DFT results

trigonal Al1 C1 Hf1 Nb1 in P-3m1, No. 164, +3% uniaxial strain parallel to [0001]; r²SCAN; theoretical band gap 0.00 eV
ScAlN2 in R-3m; TPSS; hole mass (harmonic mean over directions) 0.472 m_e
Cl1 P1 Sn1 Zn1, nanosheet; HSE03 (remark: doubtful); ionization energy 5.00 eV
MoCoSi in F-43m; GGA-PBEsol; net magnetic moment 0.17 μB/atom
ferroelectric LiNbO3, relaxed from the Cc phase; HSE06@PBE; theoretical band gap 5.46 eV; vs measured: band gap 3.97 eV (optical absorption edge)
Cd3GaN in Pm-3m; DFT-LDA (remark: doubtful: it includes the strain energy of another functional's geometry); formation energy 0.47 eV/atom
tetragonal H1 Lu1 S1 in P4/nmm, No. 129; GGA-PBE; hole mass (harmonic mean over directions) 0.717 m_e; shear modulus (Hill average) 60.12 GPa; Young's modulus (Hill average) 147.8 GPa; elastic constant C11 187.7 GPa; elastic constant C12 57.78 GPa
monoclinic Ca1 Cl6 Mg2 in C2/m, No. 12; PBE+D3(BJ); mean distance from the Ca site to its 6 nearest neighbours 2.709 Å
Cd8SSe4Te3 in P3m1; Stillinger-Weber (force field); volume 29.5 Å³/atom
Ta3Hg in Pm-3m; PET-OMAD-S (machine-learned potential); volume 17.8 Å³/atom
hexagonal Al1 P1 in P6_3mc, No. 186, lattice fixed to that of AlAs; HSE06@PBE; theoretical smallest direct gap 2.892 eV; vs measured: unstrained Al1 P1 (phase not stated): smallest direct gap 3.62 eV (77 K)
GeAl2HfO6 in P4/mmm; MACE-MPA-0 (machine-learned potential) (remark: without LO-TO splitting); highest zone-center phonon frequency 849 cm-1
cubic Al4 N1 P3 in P-43m, No. 215; DFT-LDA; hole mass (harmonic mean over directions) 0.391 m_e; shear modulus (Hill average) 59.22 GPa; Young's modulus (Hill average) 149.7 GPa; elastic constant C11 160.0 GPa; elastic constant C12 78.48 GPa
Cd5HgS6 in P3m1, on the lattice of Cd5HgSe6; GGA-PBEsol; mean distance to the nearest neighbour 2.634 Å; mean distance from the S site to its 4 nearest neighbours 2.638 Å
WC-type MoN in P-6m2, +0.8% biaxial strain in the (0001) plane; PET-MAD-S 1.6 (machine-learned potential); volume 10.2 Å³/atom; vs measured: unstrained MoN (P63mc): volume 10.01 Å³/atom (diffraction)
MoSSe in P63mc, +1.5% biaxial strain in the (0001) plane; GFN1-xTB (tight binding) (remark: doubtful: it relaxed to a cell whose proportions differ from the given one's by over 8%); volume 19.4 Å³/atom
trigonal ordered In0.5Ga0.5Sb in P3m1, No. 156; GGA-PBE (remark: without LO-TO splitting); highest zone-center phonon frequency 194 cm-1
cubic perovskite SrFeO3 in Pm-3m; MS2 (remark: doubtful: the k-mesh, or the interpolation on it, may be too coarse); largest spin moment on one atom 2.917 μB; vs measured: ordered moment 2.7 μB (perovskite, for Fe, 77 K, helical spin structure)
orthorhombic ordered Mg0.5Zn0.5O in Pmn2_1, No. 31, -0.8% uniaxial strain parallel to [001]; PET-MAD-S 1.6 (machine-learned potential); lowest optical phonon at the zone centre (negative if imaginary) 78.46 cm⁻¹
rhombohedral N4 P1 Sc5 in R-3m, No. 166, biaxial ε∥ = +3%, (11-20) plane; GGA-PBE; lattice constant c 43.05 Å; density 3.922 g/cm³; mean distance to the nearest neighbour 2.276 Å; shortest distance from P to its first shell of neighbours 2.712 Å; longest distance from P to its first shell of neighbours 2.725 Å; strain normal to the (11-20) plane -1.917 %
L10 FePd in P4/mmm, No. 123, pressurized to 1.5 GPa; WC; density of states within about 0.2 eV of the Fermi level 0.697 states/eV per atom; mean Fermi velocity 4.470 10⁵ m/s; spin polarisation near the Fermi level -60.97 %; largest spin moment on one atom 3.004 μB; vs measured: FePd (P4/mmm) at ambient pressure: ordered moment 3.01 μB (for Fe, extrapolated from room temperature to 0 K, by neutron diffraction)
rhombohedral Pb6 Sn1 Te7 in R-3, No. 148; GGA-PBE (remark: doubtful); mean electron effective mass 0.12 m_e
cubic C1 Ga1 Sc3 in Pm-3m, No. 221, lattice fixed to that of Sc3SnC; GGA-PBEsol; theoretical band gap 0.00 eV
MgZn3SeTe3 in P3m1, at 3 GPa; GGA-PBE; theoretical band gap 0.67 eV
Hf4S7Se in Pm; PBE+D3(BJ); theoretical smallest direct gap 0.776 eV
cubic perovskite NaTaO3; MACE-MPA-0+D3(BJ) (machine-learned potential); volume 12.5 Å³/atom; vs measured: volume 12.15 Å³/atom (diffraction)
rhombohedral Br1 Cl1 Cu1 Li1 in R3m, No. 160; PBE0; theoretical smallest direct gap 3.781 eV
LaYAl2O6 in I-42m, at 1.5 GPa; HSE06+D3(BJ)-ATM; theoretical band gap 5.16 eV
monoclinic Cd2 O7 P2 in C2/m, No. 12; GGA-PBE; theoretical smallest direct gap 3.384 eV
monoclinic Al2 Co3 Ta1 in Cm, No. 8; DFT-LDA; net magnetic moment 0.00 μB/atom
tetragonal O2 Se1 V2 in I4_1md, No. 109, pressurized to 4.5 GPa; DFT-LDA; density of states within about 0.2 eV of the Fermi level 0.878 states/eV per atom; spin polarisation near the Fermi level 37.29 %; largest spin moment on one atom 1.373 μB
VFeO2F2 in Pmc21; r²SCAN; net magnetic moment 0.50 μB/atom